According to LDA, 1T-TiSe2 [P-3m1] (ε_biax = +1.5% in the (0001) plane) has an atomic volume of 20.5 A^3/atom. In experiments on unstrained TiSe2 (P-3m1), the volume is 21.60 Å³/atom (diffraction).
According to r²SCAN, cubic NaI [Fm-3m] (at 3 GPa) has an atomic volume of 29.5 A^3/atom. In experiments on NaI (Fm-3m) at ambient pressure, the volume is 33.90 Å³/atom (diffraction).
At the rev-vdW-DF2 level, orthorhombic MoO3 [Cmcm] shows an atomic volume of 12.7 A^3/atom. As measured, MoO3 (Pnma) has a volume of 12.69 Å³/atom (diffraction).
According to r²SCAN, monoclinic ordered Ge1.5Si1.5N4 [Pm] has an atomic volume of 11.4 A^3/atom.
At the SevenNet-l3i5 (machine-learned potential) level, HfSiN2O [Cc] shows an atomic volume of 15.3 A^3/atom.
At the PBE level, monoclinic Na4ZrCO6 [C2] (ε_biax = +3% in the (010) plane) shows an atomic volume of 15.1 A^3/atom.
At the MACE-MPA-0 (machine-learned potential) level, rutile-type CaBr2 ([110] axis strained uniaxially by -1%) shows an atomic volume of 34.4 A^3/atom. When unstrained CaBr2 (Pnnm) is measured, the volume is 32.74 Å³/atom (diffraction).
According to PBE+D3(BJ), Mg4GeBr4 [P-43m] has an atomic volume of 29.2 A^3/atom.